Calculated properties

Q: What does r²SCAN give for MnFe2Ga (Fm-3m) (remark: not the ground state; doubtful)?
A: The formation energy from the elements is 0.05 eV atom⁻¹.

Task: estimate the r²SCAN result for CaMgAu2Ga (I-4m2, tetragonal).
Answer: c-axis resistivity scaling figure of merit (ρ0λ) 13.84 10⁻¹⁶ Ω m²

Q: What does MGGAC give for half-Heusler TiIrSb (F-43m, cubic)?
A: The directionally averaged hole effective mass (harmonic mean) is 0.594 m0.

Q: What does PET-MAD-S 1.6 (machine-learned potential) give for Zr3TaCN3 (Amm2)?
A: The lowest optical phonon frequency at Γ (imaginary shown as negative) is 104.5 cm-1.

Q: What does PET-OMAD-S (machine-learned potential) give for CrB-type niobium monoboride?
A: The lowest optical phonon frequency at Γ (imaginary shown as negative) is 198.7 cm-1.

Task: estimate the DD-RSH-CAM result for ordered Al0.5Ga0.5Sb0.25As0.75 (Pmm2, orthorhombic) (+0.75% biaxial strain in the (001) plane).
Answer: theoretical bandgap 1.24 eV

Q: What does HISS give for Sn4SiGe3 (Cm)?
A: The theoretical bandgap is 0.32 eV.

Q: What does GGA-PBEsol give for ordered W0.5Mo0.5Rh (P4/mmm, tetragonal)?
A: The DOS within ~0.2 eV of EF is 0.477 states/eV per atom, the mean Fermi speed is 7.157 10⁵ m/s, the G_Hill is 167.9 GPa, the aggregate Young's modulus Y (VRH) is 426.4 GPa, the C11 is 624.2 GPa and the C12 is 98.92 GPa.

Task: estimate the GGA-PBEsol result for HfPd2P2 (P-3m1, trigonal).
Answer: volume per atom 16.0 A^3/atom

Task: estimate the HSE result for RuZn2Ge (P6_3/mmc, hexagonal).
Answer: lowest optical phonon frequency at Γ (imaginary shown as negative) 82.70 cm-1

Task: estimate the HISS result for Pt3Ag (I4/mmm).
Answer: DOS within ~0.2 eV of EF 0.840 states/eV per atom and mean Fermi speed 4.070 10⁵ m/s

Task: estimate the HSE result for LaPtAs (I4_1md, tetragonal) (+3% biaxial strain in the (110) plane, other dimensions held).
Answer: lowest optical phonon frequency at Γ (imaginary shown as negative) 38.16 cm-1

Q: What does mBJ give for ordered CuGa0.5Al0.5TeSe (C2, monoclinic)?
A: The directionally averaged hole effective mass (harmonic mean) is 0.405 m0.

Q: What does r²SCAN give for GaSb4P2As3 (Imm2)?
A: The DOS within ~0.2 eV of EF is 0.309 states/eV per atom.

Task: estimate the GGA-PBEsol result for InGa3AsBi3 (R3m, rhombohedral) (on the lattice of InGa3AsSb3).
Answer: theoretical bandgap 0.00 eV

Q: What does DFT-LDA give for Ga5NAs4 (Imm2, orthorhombic)?
A: The DOS within ~0.2 eV of EF is 0.020 states/eV per atom.

Q: What does PET-OMAD-S (machine-learned potential) give for ordered In0.25Ga0.25Al0.5Sb0.5As0.5 (Cm, monoclinic)?
A: The polycrystalline longitudinal elastic wave velocity vl is 4.305 km s⁻¹, the transverse elastic wave velocity in the polycrystal is 2.364 km s⁻¹ and the Debye temperature derived from elastic moduli is 261.6 K.

Q: What does r²SCAN give for Sr2Mg3AsP7 (Cm, monoclinic)?
A: The calculated density is 3.205 g cm⁻³, the average distance from each atom to its closest neighbor is 2.428 Å, the lattice parameter a is 6.668 Å, the b-axis lattice constant is 11.81 Å, the cell length c is 7.525 Å and the angle β between the conventional lattice vectors a and c is 109.3 °.

Task: estimate the GGA-PBEsol result for ordered SnSe0.75Te0.25 (R-3m, rhombohedral).
Answer: lowest optical phonon frequency at Γ (imaginary shown as negative) 33.63 cm-1

Task: estimate the GGA-PBEsol result for Fe8B3C (P422).
Answer: DOS within ~0.4 eV of EF 0.875 states/eV per atom, spin polarization near the Fermi level -9.15 %, G_Hill 145.5 GPa, aggregate Young's modulus Y (VRH) 366.7 GPa, C11 476.8 GPa and C12 179.7 GPa

Q: What does r²SCAN give for PdNiBr6 (R-3, rhombohedral) (remark: not the ground state; without LO-TO splitting)?
A: The maximum zone-center phonon frequency (no LO-TO splitting) is 226 cm-1.

Task: estimate the r2SCAN+D3(BJ)-ATM+SOC result for RbKLiRhH6 (P3m1, trigonal).
Answer: volume per atom 14.1 A^3/atom

Task: estimate the r²SCAN result for Rh2ZnGe (P4/mmm, tetragonal).
Answer: formation energy from the elements -0.49 eV atom⁻¹

Q: What does HSE06+D3(BJ) give for PtSeSO8 (Cm, monoclinic) (+1.6% biaxial strain in the (010) plane, other dimensions held)?
A: The theoretical bandgap is 3.58 eV.

Q: What does PET-OMat-S+D3(BJ) (machine-learned potential) give for Ca2NbN3 (C2/c)?
A: The formation energy from the elements is -1.29 eV atom⁻¹.

Task: estimate the GGA-PBEsol result for WRuCoPd (Pmmm, orthorhombic).
Answer: compression modulus 293 GPa

Experimentally, Sb2S2Se (alloy, Pnma) has a band gap of 1.42 eV (film, optical transmission).
Q: What does optPBE-vdW give for Sb2S2Se (R-3m, rhombohedral) (at 4.5 GPa) (remark: doubtful: the gap is so narrow that the bands may be crossed or inverted)?
A: The theoretical bandgap is 0.14 eV.

Task: estimate the r2SCAN+rVV10 result for Ge2Si (Fm-3m, cubic).
Answer: formation energy from the elements 0.54 eV atom⁻¹

Q: What does PBE0 give for ordered GaP0.2As0.2Sb0.6 (Imm2, orthorhombic) (on the lattice of Al5PAsSb3)?
A: The theoretical bandgap is 1.38 eV.

Q: What does r²SCAN give for TaWMo2As4 (Pmm2)?
A: The intrinsic resistivity at 300 K is 28.4 μΩ cm.

Q: What does RS-DDH give for Sr5MgO6 (C2/m, monoclinic) (+2% biaxial strain in the (100) plane)?
A: The theoretical Eg^dir is 5.765 eV.

Task: estimate the r2SCAN+D3(BJ)-ATM result for InGa2BSb3P (Cm, monoclinic) (+2% biaxial strain in the (010) plane) (remark: doubtful).
Answer: strain-induced change in total energy 7.200 meV atom⁻¹